Pb3HfNb2O9 (space group Cmmm), -1% biaxial strain in the (100) plane by DFT (LDA) → maximum distance from O to its first-shell neighbors 2.054 Å, lattice strain Δd/d0 of the (100) planes 1.247 %
TiZrBiKO6 (space group Cm) by MACE-MPA-0 (machine-learned potential) → G_VRH 28.61 GPa, Hill-averaged Young's modulus 74.32 GPa, ν (Hill average) 0.299, vL (polycrystal) 4.701 km/s, aggregate shear-wave velocity VS 2.518 km/s, θD from the mean sound velocity 320.8 K
Mn3AlAuO8 (space group Cm) by DFT-PBEsol → calculated band gap Eg 0.00 eV
Ga5InN6 (space group P3m1) by PBE+D3 → calculated direct band gap 0.912 eV
ordered Ga0.6Al0.4P0.2As0.8 (space group R3m) by PBE+D3(BJ) → calculated band gap Eg 0.87 eV
Ba2H3NO6 (space group P-62m), +2% uniaxial strain along [0001], other dimensions held by DFT-PBEsol → average nearest-neighbor distance 1.375 Å, shortest center-to-vertex distance in the Ba coordination polyhedron 2.783 Å, maximum distance from Ba to its first-shell neighbors 3.060 Å
osbornite (TiN), under 3 GPa pressure by DFT-PBE → volume 9.5 A^3/atom; vs experimental value: TiN (Fm-3m) at ambient pressure: volume 9.49 Å³/atom (diffraction)
TiWV2 (space group Fm-3m) by PET-OMat-S (machine-learned potential) → B0 173 GPa
WO3 (space group Pm-3m) by WC → volume 13.8 A^3/atom; vs experimental value: WO3 (P21/c): volume 13.24 Å³/atom (diffraction)
TiCaO2Te (space group P3m1) by MACE-MPA-0 (machine-learned potential) → volume 16.6 A^3/atom
ordered In0.5Ga0.5S (space group P-3m1) by GW (G0W0@PBE) → calculated direct band gap 1.927 eV
NiNdMg4 (space group Cmmm) by DFT-PBE → unit cell dimension a 13.48 Å, b lattice parameter 20.15 Å, unit-cell parameter c 3.939 Å
ordered Ga0.5Al0.5Sb (space group Cm), +3% uniaxial deformation along [010], cell otherwise fixed by DFT-r2SCAN → calculated band gap Eg 0.63 eV
TaVSe5 (space group I4mm) by DFT-PBEsol → N(E) within ~0.2 eV of EF 0.662 states/eV per atom, spin polarisation in the vicinity of the Fermi level 2.62 %, maximum local spin moment 0.086 μB
ordered Ge0.25Si0.75O2 (space group R3m) by DFT-PBEsol (remark: doubtful: it includes the strain energy of another functional's geometry) → formation energy from the elements -2.42 eV/atom
δ-TaN (space group Fm-3m) by DFT-PBEsol → N(E) within ~0.4 eV of EF 0.398 states/eV per atom
hexagonal Pt2Si, +1.5% [1-100] uniaxial strain by DFT-PBE → N(E) within ~0.2 eV of EF 0.198 states/eV per atom
Zn2AsI (space group R3m) by vdW-DF-C09 → B0 42 GPa
ordered Hf0.25Zr0.25Ti0.5W2 (space group P3m1), +1.2% (0001) biaxial strain by DFT-r2SCAN → calculated band gap Eg 0.00 eV
RbH8ScN4 (space group P4/n), with the lattice vectors of RbH8AlN4 by DFT-PBEsol → average nearest-neighbor distance 1.243 Å, mean distance d_avg of the 4 nearest atoms from the Sc site 2.063 Å
zinc-blende MoN by DFT-r2SCAN (remark: doubtful: it includes the strain energy of another functional's geometry) → total energy with respect to the P63/mmc structure 377.1 meV atom⁻¹
SnHfO4 (space group P2/c), -1.2% (010) biaxial strain by DFT-PBE → unit cell dimension a 5.614 Å, b lattice parameter 5.762 Å, unit-cell parameter c 5.952 Å, volumetric mass density 7.094 g/cc, average nearest-neighbor distance 2.063 Å, shortest center-to-vertex distance in the Hf coordination polyhedron 2.052 Å
ScIn4BAs5N (space group P3m1) by PET-OMat-S (machine-learned potential) (remark: without LO-TO splitting) → highest phonon wavenumber at q = 0 (without LO–TO splitting) 998 cm⁻¹
SnAgKF6 (space group F-43m) by DFT-PBE → B0 35 GPa
ordered Ge2.5Si0.5N4 (space group R-3m), -3.6% [1-100] uniaxial strain by PET-OMAD-S+D3(BJ) (machine-learned potential) → strain energy Es 18.47 meV atom⁻¹, uniaxial stress σ (positive in tension) -17.36 GPa
GeS2O6 (space group P2_1/c) by mBJ → calculated direct band gap 5.239 eV
Cu6Eu2Si5 (space group I4/mmm) by PBE+U → unit cell dimension a 4.114 Å, unit-cell parameter c 25.20 Å
rutile TiO2, -3% (001) biaxial strain by DFT-r2SCAN → CBM effective mass 0.89 m_0; vs experimental value: unstrained TiO2 (anatase, I41/amd): electron mass 1 m_e (smallest effective mass, slightly oxygen-deficient)
HfGe3O8 (space group Immm), with the lattice vectors of HfTi3O8 by MACE-MPA-0 (machine-learned potential) (remark: without LO-TO splitting) → highest phonon wavenumber at q = 0 (without LO–TO splitting) 757 cm⁻¹
MgBaF2Br2 (space group Cm) by PBE0@PBE → calculated band gap Eg 6.12 eV
VS2, freestanding sheet, εyy = +3%, other strain components zero, y in-plane and ⊥ shortest lattice vector by DFT (LDA) → N(E) within ~0.2 eV of EF 0.638 states/eV per atom, spin polarisation in the vicinity of the Fermi level -23.74 %, maximum local spin moment 0.767 μB
TiNbGe2 (space group Cmmm) by PET-OMat-S (machine-learned potential) → volume 16.8 A^3/atom